DFT results

Al4Co15 (No. 123)
functional: SevenNet-l3i5 (machine-learned potential)
shear modulus (Hill average): 51.32 GPa
Young's modulus (Hill average): 138.9 GPa
elastic constant C11: 186.6 GPa
elastic constant C12: 154.8 GPa
elastic constant C13: 143.1 GPa
elastic constant C33: 173.7 GPa

stannous sulfide (SnS) (No. 62)
functional: r2SCAN
remark: doubtful: it relaxed to a cell whose proportions differ from the given one's by over 8%
shear modulus (Hill average): 18.28 GPa
Young's modulus (Hill average): 44.38 GPa
Poisson's ratio (Hill average): 0.214
longitudinal speed of sound in a polycrystal: 3.193 km/s
transverse speed of sound in a polycrystal: 1.927 km/s
experimental value: shear modulus = 14.5 GPa (ultrasonic pulse echo), Young's modulus = 39.6 GPa (ultrasonic pulse echo), Poisson's ratio = 0.251 (polycrystal, 97% dense, ultrasonic longitudinal and transverse speeds), longitudinal speed of sound = 3715 m/s (ultrasonic pulse echo), transverse speed of sound = 1701 m/s, or 1.701 km/s (ultrasonic pulse echo)

BiSrO2Cl (No. 63)
functional: PET-MAD-S 1.6 (machine-learned potential)
shear modulus (Hill average): 18.69 GPa
Young's modulus (Hill average): 49.31 GPa

Ge3C (Cm)
functional: PET-OMAD-S (machine-learned potential)
shear modulus (Hill average): 58.64 GPa
Young's modulus (Hill average): 147.3 GPa

manganese(II) selenate (MnSeO4) (No. 63)
functional: MACE-MPA-0 (machine-learned potential)
remark: not the ground state
shear modulus (Hill average): 28.19 GPa
Young's modulus (Hill average): 72.90 GPa
Poisson's ratio (Hill average): 0.293
longitudinal speed of sound in a polycrystal: 4.997 km/s
transverse speed of sound in a polycrystal: 2.704 km/s
elastic Debye temperature: 371.0 K

HgCdMgTe3 (No. 156)
functional: PET-MAD-S 1.6 (machine-learned potential)
shear modulus (Hill average): 9.66 GPa
Young's modulus (Hill average): 26.67 GPa
elastic constant C11: 54.60 GPa
elastic constant C12: 30.27 GPa
elastic constant C13: 26.08 GPa
elastic constant C33: 60.83 GPa

Te2SnO6 (P21/c)
functional: MACE-MPA-0 (machine-learned potential)
shear modulus (Hill average): 13.38 GPa
Young's modulus (Hill average): 33.38 GPa
Poisson's ratio (Hill average): 0.247
longitudinal speed of sound in a polycrystal: 2.940 km/s
transverse speed of sound in a polycrystal: 1.704 km/s
elastic Debye temperature: 211.7 K

Hg4Se3Te (No. 156)
functional: r2SCAN
shear modulus (Hill average): 12.81 GPa
Young's modulus (Hill average): 35.20 GPa
elastic constant C11: 64.25 GPa
elastic constant C12: 41.38 GPa
elastic constant C13: 32.56 GPa
elastic constant C33: 77.39 GPa

GaIn3Sb4 (No. 160)
functional: PET-OMAD-S (machine-learned potential)
shear modulus (Hill average): 21.02 GPa
Young's modulus (Hill average): 54.08 GPa
elastic constant C11: 73.69 GPa
elastic constant C12: 26.87 GPa
elastic constant C13: 24.53 GPa
elastic constant C33: 80.39 GPa

LiFeNO4 (Pnma)
functional: MACE-MPA-0 (machine-learned potential)
remark: not the ground state
shear modulus (Hill average): 41.12 GPa
Young's modulus (Hill average): 108.3 GPa

CaMgCl2Br2 (No. 8)
functional: PET-OMat-S+D3(BJ) (machine-learned potential)
shear modulus (Hill average): 9.71 GPa
Young's modulus (Hill average): 24.77 GPa

indium(II) telluride (InTe) (No. 194)
functional: PET-OMat-S (machine-learned potential)
shear modulus (Hill average): 16.90 GPa
Young's modulus (Hill average): 44.52 GPa
energy relative to the rocksalt structure: 29.35 meV/atom
Poisson's ratio (Hill average): 0.317
longitudinal speed of sound in a polycrystal: 3.144 km/s
transverse speed of sound in a polycrystal: 1.627 km/s

AlNiLa2O6 (No. 123)
functional: PET-OMat-S (machine-learned potential)
shear modulus (Hill average): 95.07 GPa
Young's modulus (Hill average): 240.9 GPa
elastic constant C11: 308.3 GPa
elastic constant C12: 96.41 GPa
elastic constant C13: 104.4 GPa
elastic constant C33: 323.6 GPa

hexagonal gallium mononitride
functional: PBE
shear modulus (Hill average): 104.5 GPa
Young's modulus (Hill average): 260.3 GPa
elastic constant C11: 323.1 GPa
elastic constant C12: 111.1 GPa
elastic constant C13: 77.90 GPa
experimental value: shear modulus = 121 GPa (hexagonal, Voigt average of measured single-crystal stiffnesses), Young's modulus = 305 GPa (hexagonal, Voigt average of measured single-crystal stiffnesses), C11 = 390 GPa (298 K), C12 = 145 GPa (single crystal, 300 K), C13 = 106 GPa (wurtzite, single crystal, bulk)

Zr2HfCN2 (No. 12)
functional: PET-OMat-S (machine-learned potential)
shear modulus (Hill average): 148.5 GPa
Young's modulus (Hill average): 367.3 GPa
Poisson's ratio (Hill average): 0.237
longitudinal speed of sound in a polycrystal: 6.909 km/s
transverse speed of sound in a polycrystal: 4.057 km/s
elastic Debye temperature: 580.0 K

rock-salt lanthanum mononitride
functional: LDA
shear modulus (Hill average): 75.80 GPa
Young's modulus (Hill average): 191.9 GPa
elastic constant C11: 240.5 GPa
elastic constant C12: 84.79 GPa
elastic constant C44: 74.46 GPa
Poisson's ratio (Hill average): 0.266

OsZrSr2O6 (No. 123)
functional: MACE-MPA-0 (machine-learned potential)
shear modulus (Hill average): 66.76 GPa
Young's modulus (Hill average): 175.7 GPa
elastic constant C11: 253.1 GPa
elastic constant C12: 110.4 GPa
elastic constant C13: 98.13 GPa
elastic constant C33: 316.4 GPa

CdPb2SeTe2 (No. 156), at a pressure of 3 GPa
functional: PBE
shear modulus (Hill average): 22.09 GPa
Young's modulus (Hill average): 58.73 GPa
elastic constant C11: 84.11 GPa
elastic constant C12: 41.79 GPa
elastic constant C13: 47.27 GPa
elastic constant C33: 75.66 GPa

ZnMgNF (No. 187)
functional: PBEsol
shear modulus (Hill average): 45.42 GPa
Young's modulus (Hill average): 120.9 GPa
elastic constant C11: 183.0 GPa
elastic constant C12: 120.3 GPa
elastic constant C13: 60.48 GPa
elastic constant C33: 226.4 GPa

Li4CS6O (No. 157)
functional: MACE-MPA-0 (machine-learned potential)
shear modulus (Hill average): 21.12 GPa
Young's modulus (Hill average): 53.88 GPa
elastic constant C11: 82.52 GPa
elastic constant C12: 42.52 GPa
elastic constant C13: 13.69 GPa
elastic constant C33: 65.56 GPa

AlCuCo (No. 216)
functional: PET-OMat-S (machine-learned potential)
shear modulus (Hill average): 3.76 GPa
Young's modulus (Hill average): 11.15 GPa
elastic constant C11: 121.4 GPa
elastic constant C12: 119.5 GPa
elastic constant C44: 8.55 GPa
Poisson's ratio (Hill average): 0.484

Sn2Ga2Pd3 (No. 8)
functional: SevenNet-l3i5 (machine-learned potential)
shear modulus (Hill average): 15.67 GPa
Young's modulus (Hill average): 44.29 GPa
Poisson's ratio (Hill average): 0.413
longitudinal speed of sound in a polycrystal: 3.533 km/s
transverse speed of sound in a polycrystal: 1.357 km/s
elastic Debye temperature: 170.5 K

ZnCoO2 (No. 8)
functional: rigid-ion Morse (force field)
shear modulus (Hill average): 36.27 GPa
Young's modulus (Hill average): 99.75 GPa
highest zone-centre vibration of the computed cell: 636.4 cm⁻¹
Poisson's ratio (Hill average): 0.375
longitudinal speed of sound in a polycrystal: 5.743 km/s
transverse speed of sound in a polycrystal: 2.567 km/s

zinc-blende mercury(II) telluride
functional: r2SCAN
shear modulus (Hill average): 13.82 GPa
Young's modulus (Hill average): 37.18 GPa
elastic constant C11: 50.31 GPa
elastic constant C12: 34.76 GPa
elastic constant C44: 20.31 GPa
Poisson's ratio (Hill average): 0.345
experimental value: shear modulus = 14.7 GPa, Young's modulus = 39.4 GPa (290 K, Hill average from single-crystal stiffnesses), C11 = 54.8 GPa (zincblende, 290 K), C12 = 36.6 GPa (cubic), C44 = 20.4 GPa (single crystal, 290 K), Poisson's ratio = 0.35 (290 K, Hill average from single-crystal stiffnesses)

MgSnN2 (P3m1), on the lattice of MgGeN2
functional: PET-OMat-S (machine-learned potential)
shear modulus (Hill average): 50.38 GPa
Young's modulus (Hill average): 140.3 GPa
elastic constant C11: 312.4 GPa
elastic constant C12: 196.0 GPa
elastic constant C13: 157.3 GPa
elastic constant C33: 314.1 GPa

barium metastannate (BaSnO3) (No. 221), in the BaPbO3 lattice
functional: LDA
shear modulus (Hill average): 75.12 GPa
Young's modulus (Hill average): 176.5 GPa
elastic constant C11: 179.0 GPa
elastic constant C12: 46.11 GPa
elastic constant C44: 81.53 GPa
Poisson's ratio (Hill average): 0.175
experimental value: unstrained BaSnO3 (Pm-3m): Young's modulus = 244 GPa (ceramic, 298 K, 95% dense), Poisson's ratio = 0.221 (polycrystal, 95% dense, ultrasonic pulse-echo); unstrained BaSnO3 (cubic, Pm-3m): shear modulus = 99.9 GPa (ceramic)

Al2RuWTi (No. 107)
functional: MACE-MPA-0 (machine-learned potential)
shear modulus (Hill average): 89.81 GPa
Young's modulus (Hill average): 234.2 GPa
elastic constant C11: 290.6 GPa
elastic constant C12: 160.6 GPa
elastic constant C13: 136.6 GPa
elastic constant C33: 346.0 GPa

Hf3Sr2BaO9 (No. 123)
functional: MACE-MPA-0 (machine-learned potential)
shear modulus (Hill average): 97.95 GPa
Young's modulus (Hill average): 244.6 GPa
elastic constant C11: 321.6 GPa
elastic constant C12: 83.93 GPa
elastic constant C13: 82.02 GPa
elastic constant C33: 320.0 GPa

SnK4S4 (No. 215)
functional: PBEsol
shear modulus (Hill average): 9.18 GPa
Young's modulus (Hill average): 23.73 GPa
elastic constant C11: 34.65 GPa
elastic constant C12: 11.32 GPa
elastic constant C44: 7.81 GPa

PdIrSi2 (No. 31)
functional: MACE-MPA-0 (machine-learned potential)
shear modulus (Hill average): 76.81 GPa
Young's modulus (Hill average): 201.3 GPa
Poisson's ratio (Hill average): 0.310
longitudinal speed of sound in a polycrystal: 5.273 km/s
transverse speed of sound in a polycrystal: 2.765 km/s
elastic Debye temperature: 376.2 K

PdTiSi2 (No. 26)
functional: SevenNet-l3i5 (machine-learned potential)
remark: doubtful: it relaxed to a cell whose proportions differ from the given one's by over 8%
shear modulus (Hill average): 34.42 GPa
Young's modulus (Hill average): 93.35 GPa

HgVLu (No. 107)
functional: PET-OMat-S (machine-learned potential)
remark: not the ground state
shear modulus (Hill average): 24.03 GPa
Young's modulus (Hill average): 64.97 GPa
elastic constant C11: 87.45 GPa
elastic constant C12: 58.94 GPa
elastic constant C13: 69.30 GPa
elastic constant C33: 90.90 GPa